Simulation summary

When W5Mo3 [#3] (at a pressure of 16 GPa) is calculated with PBE, the volume is 15 Å³/atom.

We ran RPBE on CdZnIn4O8 [F-43m] and found that its volume is 15 Å³/atom.

We ran PBE on Zn4Sn2SiGeN8 [#1] (-1% equibiaxial strain in (001)) and found that its volume is 12 Å³/atom.

When AlB7P8 [#44] (at a pressure of 0.5 GPa) is calculated with GFN1-xTB (tight binding), the volume is 16 Å³/atom.

We ran LDA on TiSiN2O [#4] (+4.5% equibiaxial strain in (001)) and found that its volume is 14 Å³/atom.

We ran PET-OMat-S (machine-learned potential) on In2NP [#156] and found that its volume is 21 Å³/atom.

We ran LAK on fluorite-type PtIn2 and found that its volume is 23 Å³/atom. Experimentally, PtIn2 (Fm-3m) has a volume of 21.37 Å³/atom (diffraction).

We ran PBEsol on In4GaP4As [#8] (-1% equibiaxial strain in (001)) and found that its volume is 25 Å³/atom.